DFT results

optB88-vdW gives dyscrasite (Ag3Sb) (#25) (+2% uniaxial strain along [001]) a volume of 20.9 Å³/atom. As measured, unstrained Ag3Sb (Pmm2) has a volume of 18.69 Å³/atom (diffraction).
PBEsol gives ZrWAlC (#156) (P3m1 order with 33% unlike pairs) an energy of formation of -0.41 eV/atom.
CHGNet 0.3.0 (machine-learned potential) predicts that B2 TiRh (#221) (remark: without LO-TO splitting) has a top optical phonon of 116 cm-1.
PET-OMat-S (machine-learned potential) predicts that NiCrO3 (#146) (remark: doubtful) has a lowest optical phonon at the zone centre (negative if imaginary) of 171.8 cm⁻¹.
PBEsol predicts that AuCu3-type YSn3 (Pm-3m) (-1.2% uniaxial strain along [111]) has a mean Fermi velocity of 7.141 10⁵ m/s, an energy relative to the unstrained cell of 0.975 meV/atom and a uniaxial stress, positive in tension of -0.983 GPa.
SevenNet-l3i5 (machine-learned potential) gives MgY6Ag (P-6m2) a volume of 29.2 Å³/atom.
r2SCAN predicts that MgHgTe2 (#160) has a density of 5.758 g/cm³, a mean distance to the nearest neighbour of 2.812 Å, a lattice constant a of 4.624 Å, a lattice constant c of 22.43 Å and a mean distance from the Te site to its 4 nearest neighbours of 2.823 Å.
r2SCAN gives B2 LiAu a density of states within about 0.2 eV of the Fermi level of 0.228 states/eV per atom and a mean Fermi velocity of 11.59 10⁵ m/s.
PBEsol gives Cd3Zn3S5Se (#156) a bulk modulus of 66 GPa.
PBE gives TaNbCN (#156) (+0.5% biaxial strain in the (0001) plane) a strain normal to the (0001) plane of -0.258 %.
PBE predicts that TaVO4 (#65) (remark: doubtful) has a largest spin moment on one atom of 1.755 μB.
PBE gives B20 CoSi (P213) (-1.5% biaxial strain in the (001) plane) an energy relative to the unstrained cell of 6.463 meV/atom and a mean in-plane stress, positive in tension of -6.404 GPa.